rVV10 gives rhombohedral Bi2Te3 (under uniaxial strain of -3.6% in the [1-100] direction, other dimensions fixed) an E_strain of 10.60 meV atom⁻¹ and an axial stress under uniaxial loading (tensile positive) of -2.709 GPa. DFT (PBEsol) predicts that YNi2Cu4 [I4/mmm] (with the lattice vectors of YNi2Zn4) has a N(E) within ~0.2 eV of E_F of 0.538 states/eV per atom. PET-OMat-S (machine-learned potential) predicts that zincblende HgSe [F-43m] ((110)-plane biaxial strain: -1%) has an atomic volume of 30.5 Å³ per atom. Experimentally, unstrained HgSe (F-43m) has a volume of 27.98 Å³/atom (diffraction). DFT (PBEsol) gives MnTiNbAu [Cmm2] an atomic volume of 15.6 Å³ per atom.